Formula & Space group & System & measured & Method & Remark & Result \\
\hline
LiPt₄PdSb & P4/mmm & - & - & PET-MAD-S 1.6 (machine-learned potential) & - & bulk modulus 155 GPa \\
HfV2TiN2 & Pm & - & - & SevenNet-l3i5 (machine-learned potential) & doubtful: it relaxed to a cell whose proportions differ from the given one's by over 8% & formation enthalpy -1.08 eV per atom \\
TiCuB & P-3m1 & +3% biaxial strain in the (0001) plane, other dimensions held & - & GGA-PBEsol & doubtful: the average over energy may be far from the value at the Fermi level itself, and can even change the other way & N(E) within ~0.2 eV of E_F 0.461 states/eV per atom \\
C₁₂O₁₂Ru₄S₄ & I-43m & at 4.5 GPa & - & r2SCAN+rVV10 & without LO-TO splitting & highest phonon wavenumber at q = 0 (without LO–TO splitting) 2169 cm⁻¹ \\
Sc₃Pd₂Ag & P4/mmm & - & - & GGA-PBEsol & - & bulk modulus 111 GPa \\
C5H5Br2N & Pca21 & at 4.5 GPa & C5H5Br2N (Pca21) at ambient pressure: volume 13.59 Å³/atom (293 K, diffraction) & vdW-DF3-opt2 & - & cell volume per atom 10.7 Å^3/atom \\
IrSn & Pm-3m & - & - & SCAN & - & N(E) within ~0.4 eV of E_F 0.847 states/eV per atom \\
Hf2B3C & Imm2 & - & - & r²SCAN & - & longest B bond length in the first coordination shell 1.802 angstrom \\
NaZr₃O₆ & Cm & - & - & r²SCAN & - & calculated band gap 0.00 eV \\
CsCrTeO₆ & P312 & at 5 GPa & - & PBEsol+DMFT & - & long-time d-shell moment in the paramagnet (maximum over sites) 1.017 μB; max. d-shell μ_inst 1.833 μB; mass enhancement factor 3.509 \\
Rb₃TaSeTe₃ & Cmc2₁ & Cm order with 40% unlike pairs & - & HSE06 & - & formation enthalpy -1.00 eV per atom \\
Ga₄Al₃N₇ & R3m & - & - & HSE06 & - & ρ_calc 6.144 g/cm^3; average nearest-neighbor distance 2.059 angstrom; lattice parameter a 2.923 angstrom; unit-cell edge length c 50.18 angstrom; ⟨d_NN⟩ (Ga site, 6-fold coordination) 2.088 angstrom \\
V3MoC4 & P4/mmm & - & - & GFN1-xTB (tight binding) & - & polycrystalline shear modulus in the Voigt-Reuss-Hill approximation 117.1 GPa; polycrystalline Young's modulus (Hill) 301.1 GPa; second-order elastic constant C11 395.9 GPa; second-order elastic constant C12 176.3 GPa; second-order elastic constant C13 127.2 GPa; second-order elastic constant C33 455.0 GPa \\
TaCu₂ & Immm & - & - & r²SCAN & without LO-TO splitting & highest phonon wavenumber at q = 0 (without LO–TO splitting) 215 cm⁻¹ \\
Cs₂LiSbCl₆ & Fm-3m & - & - & r2SCANh & - & cell volume per atom 28.8 Å^3/atom \\
eriochalcite (H₄CuO₂Cl₂) & - & - & - & TASK & doubtful & directional harmonic mean hole mass ⟨1/m_h*⟩⁻¹ 3.549 m0 \\